DFT results

## BaCu2P2 [I4/mmm]
PET-OMAD-S (machine-learned potential) results
G_VRH: 31.38 GPa
isotropic Young's modulus in the Voigt–Reuss–Hill (VRH) scheme: 81.37 GPa
elastic constant C11: 138.7 GPa
elastic constant C12: 30.51 GPa
elastic constant C13: 57.75 GPa
elastic constant C33: 64.24 GPa

## D019 Ni3Sn, biaxially strained by +1.6% in the (10-10) plane, cell otherwise fixed
WC results
near-Fermi-level density of states (DOS, window half-width ≈ 0.2 eV): 0.641 states/eV per atom

## YCuNiP2 [I-4m2], same cell size and shape as CaCuNiP2
PBEsol+DMFT results
largest persistent d-electron local moment in the paramagnet: 0.025 Bohr magnetons
largest instantaneous d-electron local moment: 0.949 Bohr magnetons
m*/m_band: 1.059

## Al2Ga2PAs2Sb [P1]
DFT (r2SCAN) results
cell volume per atom: 23.6 Å³/atom

## KNaN2Cl [C2/m]
DFT (LDA) results
near-Fermi-level density of states (DOS, window half-width ≈ 0.4 eV): 0.457 states/eV per atom

## Na2GeBr2Cl2 [Cmmm]
TM results
cell volume per atom: 25.8 Å³/atom

## CdSbO2F [P21/m], biaxially strained by -0.5% in the (100) plane
HSE06+D3(BJ) results
remark: without LO-TO splitting
highest-frequency Γ mode without LO–TO splitting: 695 cm-1

## In3NAs2 [I-4m2]
DFT (r2SCAN) results
remark: without LO-TO splitting
highest-frequency Γ mode without LO–TO splitting: 392 cm-1

## SrRu2O6 [P-31m], biaxially strained by +1.6% in the (10-10) plane, cell otherwise fixed
GAM results
remark: without LO-TO splitting
highest-frequency Γ mode without LO–TO splitting: 607 cm-1
measured: unstrained SrRu2O6 (layered hexagonal, Ru honeycomb, P-31m): highest zone-centre phonon 632.5 cm⁻¹ (powder, 300 K, polarized Raman)

## Ta4CN [I-4m2]
DFT (r2SCAN) results
lattice parameter a: 4.425 Å
c-axis lattice parameter: 8.319 Å
ρ: 15.29 g/cc
average distance from each atom to its closest neighbor: 2.111 Å

## BaAgAsO4 [Cmcm]
DFT-PBEsol results
cell volume per atom: 16.5 Å³/atom

## WAlS4 [Cmmm], under +3.6% shear between [100] and [001]
DFT-PBEsol results
average distance from each atom to its closest neighbor: 2.331 Å
shortest S–X distance (X in the first shell): 2.281 Å
distance from S to its farthest first-shell neighbor: 2.494 Å

## Ti3Rh2NiGaAl2 [Amm2]
mBEEF results
near-Fermi-level density of states (DOS, window half-width ≈ 0.2 eV): 0.330 states/eV per atom

## BiCuHfS4 [Imma]
PET-OMAD-S (machine-learned potential) results
bulk modulus B: 72 GPa

## Cs2PdSe2 [Immm]
MS1 results
cell volume per atom: 33.5 Å³/atom

## Tl2SiF6 [Fm-3m], same cell size and shape as Cs2SiF6
hybrid DFT (HSE06) results
calculated E_g (direct): 6.459 eV

## Cs2AgRhCl6 [P-3m1]
vdW-DF3-opt2 results
Debye temperature (elastic): 133.6 K

## Al4Te3S [Cm]
HSE06+D3(BJ) results
enthalpy of formation: -0.51 eV per atom

## NaLi3Be2Te4 [Cm]
optB88-vdW results
calculated VBM–CBM gap: 2.20 eV

## Au2ZnGeTe4 [I-4]
LAK results
remark: doubtful: it includes the strain energy of another functional's geometry
enthalpy of formation: -0.20 eV per atom

## HfNbInC [P-3m1]
MS-PBEl results
cell volume per atom: 16.6 Å³/atom

## LaAuNiZn [R3m]
HSE03 results
near-Fermi-level density of states (DOS, window half-width ≈ 0.2 eV): 0.516 states/eV per atom
mean Fermi speed: 5.404 10⁵ m/s

## In4AlN5 [R3m]
MACE-MPA-0 (machine-learned potential) results
elastic constant C44: 44.31 GPa
isotropic Poisson ratio (VRH): 0.318
Vickers hardness (empirical model): 7.812 GPa
aggregate compressional wave velocity V_P: 5.604 km s⁻¹
S-wave velocity of the polycrystalline material: 2.897 km s⁻¹
Debye temperature (elastic): 391.6 K

## Ga2Se5 [I4/m]
PET-MAD-S 1.6+D3(BJ) (machine-learned potential) results
remark: without LO-TO splitting
highest-frequency Γ mode without LO–TO splitting: 288 cm-1

## La2Ge2Te [R-3m]
DFT (r2SCAN) results
remark: without LO-TO splitting
highest-frequency Γ mode without LO–TO splitting: 161 cm-1

## SrCuSi [P4/nmm]
TPSS results
cell volume per atom: 21.6 Å³/atom

## RbIBr2 [R-3m]
MS1 results
enthalpy of formation: -1.09 eV per atom

## ScLa2 [I4/mmm]
vdW-DF3-opt2 results
enthalpy of formation: 0.07 eV per atom

## Ca2La4PdPt5 [I4/mmm]
PET-OMat-S (machine-learned potential) results
bulk modulus B: 70 GPa

## Ru5PtAl6 [C2/m]
optB88-vdW results
remark: doubtful: it includes the strain energy of another functional's geometry
enthalpy of formation: -0.75 eV per atom

## CsAlSeS [Ama2], -0.5% strain applied along the [001] axis
DFT-PBEsol results
calculated E_g (direct): 3.114 eV

## NaLiAg2HfS4 [P-42m], biaxially strained by +2% in the (001) plane
DFT (LDA) results
calculated E_g (direct): 2.241 eV